## NiMn3 [Pm-3n]
PET-OMat-S (machine-learned potential) results
Voigt–Reuss–Hill shear modulus: 87.03 GPa
Young's modulus (Voigt–Reuss–Hill average): 210.9 GPa
elastic constant C11: 298.8 GPa
elastic constant C12: 33.73 GPa
elastic constant C44: 65.26 GPa
ν (Hill average): 0.212

## IrZnF6 [P-31c]
r²SCAN results
magnetization M: 0.12 μB per atom

## gallium arsenide [P63/mmc]
GFN1-xTB (tight binding) results
bulk modulus B0: 65 GPa
measured: GaAs (phase not stated): bulk modulus 75.5 GPa (298 K, cubic, from single-crystal elastic constants)

## SrPtGe3 [I4mm], -4.5% biaxial strain in the (001) plane
r²SCAN results
unit-cell edge length a: 4.311 Å
unit cell dimension c: 10.57 Å
theoretical density: 8.465 g/cm³
mean nearest-neighbour distance: 2.627 Å
shortest Ge–X distance (X in the first shell): 2.473 Å
longest Ge bond length in the first coordination shell: 2.665 Å
measured: unstrained SrPtGe3 (I4mm): a = 4.486, c = 10.136 Å (X-ray powder diffraction)

## Zr2BC [Cmcm]
rev-vdW-DF2 results
average DOS within approximately ±0.2 eV of the Fermi level: 0.357 states/eV per atom

## Co3Ru3MoTa [P-4m2]
SevenNet-0 (machine-learned potential) results
Voigt–Reuss–Hill shear modulus: 32.89 GPa
Young's modulus (Voigt–Reuss–Hill average): 93.90 GPa
elastic constant C11: 250.5 GPa
elastic constant C12: 219.6 GPa
elastic constant C13: 193.0 GPa
elastic constant C33: 243.8 GPa

## zinc tin antimonide [I-42d], uniaxial ε_[100] = +3%, ε⊥ = 0
HSE results
calculated minimum direct energy gap: 0.280 eV
E(ε) − E(0): 6.467 meV per atom
σ (uniaxial, tension positive): 2.322 GPa
measured: unstrained ZnSnSb2 (I-42d): band gap 0.4 eV

## W3Ti2Si2C7 [R3m], -2% uniaxial strain along [0001]
r²SCAN results
mean transverse strain ε_trans: 0.684 %